Q: What does MACE-MPA-0 (machine-learned potential) give for Hf5Rh (C2/m)?
A: The formation energy from the elements is -0.29 eV per atom.

Task: estimate the rev-vdW-DF2 result for Au2NiSn (R3m) (remark: doubtful: it includes the strain energy of another functional's geometry).
Answer: formation energy from the elements 0.00 eV per atom

Task: estimate the WC result for Zn2AlNSe2 (Cmc21) (remark: doubtful: it includes the strain energy of another functional's geometry).
Answer: formation energy from the elements -0.73 eV per atom

Q: What does HSE06 hybrid DFT give for Ni2CuSn (P4/mmm)?
A: The formation energy from the elements is -0.13 eV per atom.

Task: estimate the HSE06+D3(BJ) result for Ti4SnSe10 (P-3m1) (remark: doubtful: it includes the strain energy of another functional's geometry).
Answer: formation energy from the elements -1.08 eV per atom

Q: What does r2SCAN meta-GGA give for Cs2IrF5 (P4/mmm)?
A: The formation energy from the elements is -2.35 eV per atom.

Task: estimate the rev-vdW-DF2 result for ZrSnSe4 (Imm2).
Answer: formation energy from the elements -0.85 eV per atom

Task: estimate the SCAN result for Mo3PtNi2 (Cmmm) (remark: doubtful: it includes the strain energy of another functional's geometry).
Answer: formation energy from the elements -0.12 eV per atom

Task: estimate the MS2 result for Li2CdSiS2Se2 (Cc) (remark: doubtful: it includes the strain energy of another functional's geometry).
Answer: formation energy from the elements -0.95 eV per atom

Q: What does MACE-MPA-0 (machine-learned potential) give for CrNi6P (P4/mmm)?
A: The formation energy from the elements is -0.12 eV per atom.

Q: What does vdW-DF2 give for PdNi3Au3In5 (P3m1) (remark: doubtful: it includes the strain energy of another functional's geometry)?
A: The formation energy from the elements is 0.14 eV per atom.

Q: What does GGA-PBEsol give for ordered Ge0.5Si0.5O2 (F-43m)?
A: The formation energy from the elements is -2.18 eV per atom.

Task: estimate the r2SCAN meta-GGA result for Ba2Ca2SbBiS (I4mm).
Answer: formation energy from the elements -1.59 eV per atom

Task: estimate the GGA-PBEsol result for ZnRhCo2C (P4/mmm).
Answer: formation energy from the elements -0.07 eV per atom

Task: estimate the r2SCAN+rVV10 result for SrSi4O9 (C2).
Answer: formation energy from the elements -3.12 eV per atom

Task: estimate the WC result for CaBi2O6 (P-31m).
Answer: formation energy from the elements -1.33 eV per atom

Q: What does PET-OMAD-S (machine-learned potential) give for Rb3Nb2S11 (C2/c)?
A: The formation energy from the elements is -0.89 eV per atom.

Task: estimate the HSE06 hybrid DFT result for Cs2ScAgCl6 (Fm-3m).
Answer: formation energy from the elements -1.95 eV per atom

Q: What does GGA-PBEsol give for Hf2N (I4_1/amd)?
A: The formation energy from the elements is -1.39 eV per atom.

Q: What does r2SCAN meta-GGA give for ordered Si2Se2.5S0.5 (C2/m)?
A: The formation energy from the elements is -0.15 eV per atom.

Task: estimate the PET-OMat-S (machine-learned potential) result for CsBr3 (R-3m).
Answer: formation energy from the elements -1.13 eV per atom
In experiments on CsBr3 (Pnma), the formation enthalpy is -432.6 kJ/mol (298.15 K, National Bureau of Standards evaluation of measurements).

Task: estimate the r2SCAN meta-GGA result for CuCo4NiGa2 (R-3m).
Answer: formation energy from the elements -0.02 eV per atom

Task: estimate the PET-OMat-S (machine-learned potential) result for 14H-SiC.
Answer: formation energy from the elements -0.26 eV per atom
As measured, SiC (phase not stated) has a formation enthalpy of -65.3 kJ/mol (298 K, marked uncertain).

Q: What does MACE-MPA-0 (machine-learned potential) give for Pb3Zn2S5 (I-4m2)?
A: The formation energy from the elements is -0.46 eV per atom.